Computed values

crystal, symmetry, functional, volume [Å³ per atom], measured
antifluorite Li₂S, -, r²SCAN+rVV10, 15.2, volume 15.62 Å³/atom (diffraction)
MoWI₂Br₄, Pmma, r²SCAN+U, 35.9, -
Na2LiFeF6, Fm-3m, HSE, 11.8, -
orthorhombic perovskite MnNaF₃, -, r²SCAN+U+rVV10, 12.4, volume 12.76 Å³/atom (diffraction)
TlMgLi₂, F4̄3m, GGA-PBE, 20.1, TlMgLi2 (Fm-3m): volume 19.68 Å³/atom (diffraction)
ErAu2, I4/mmm, GGA-PBE, 20.8, volume 19.94 Å³/atom (diffraction)
double perovskite MgSr₂TeO₆, I4/m, GGA-PBE, 12.9, -
Ti₂ClF₅, Amm2, r²SCAN+rVV10, 17.5, -
Hf₂PbO₅, C2/m, r²SCAN, 14.0, -
TiUCoO₆, P312, r²SCAN+U, 11.6, -
Fe₃O₄, Imma, r²SCAN+U+rVV10, 10.7, Fe3O4 (Fd-3m): volume 10.56 Å³/atom (diffraction)
2H-TaNaS₂, -, r²SCAN, 17.6, -
CoFeCsAs₂, P4/nmm, r²SCAN, 22.6, -
BaAu2O4, I41/a, r²SCAN, 15.4, volume 15.14 Å³/atom (diffraction)
CrNa₂O₃, Fddd, r²SCAN, 10.3, -
SbCl4F, I-4, r²SCAN+D4, 27.1, -
FeO₂, Fddd, r²SCAN+U, 11.7, FeO2 (P1): volume 14.21 Å³/atom (diffraction)
NiU, P6₃/mmc, r²SCAN, 17.6, -
MnCoP₂O₇, C2, r²SCAN, 11.1, -
Cd₂SrTeO₆, P1̄, r²SCAN+rVV10, 13.1, -
HfLiRbF₆, Cmcm, r²SCAN, 15.4, -
Pt₃Ho, Pm3̄m, GGA-PBE, 17.3, volume 16.78 Å³/atom (diffraction)
rhombohedral Fe-I boracite (Fe₃B₇O₁₃I), -, r²SCAN+U, 9.6, Fe3B7O13I (F-43c): volume 9.52 Å³/atom (diffraction)
OsO2, P21/c, r²SCAN, 10.7, OsO2 (P42/mnm): volume 10.75 Å³/atom (diffraction)
spinel Ga₂CdO₄, Fd3̄m, r²SCAN, 11.4, -
VCuF₆, P2₁/c, r²SCAN+U, 12.3, -
BiNa₂Sb, P4/mmm, r²SCAN+rVV10, 26.5, -
ReLi₂O₃, C2/m, r²SCAN, 8.7, ReLi2O3 (R3c): volume 8.79 Å³/atom (diffraction)
Mn₆LiGe₆, P6/mmm, r²SCAN, 14.2, -
Fe3O2Br5, Imm2, r²SCAN+U+rVV10, 26.1, -
NaLaRuH6, F-43m, r²SCAN, 10.8, -
AlInSe₃, Cc, r²SCAN, 27.4, -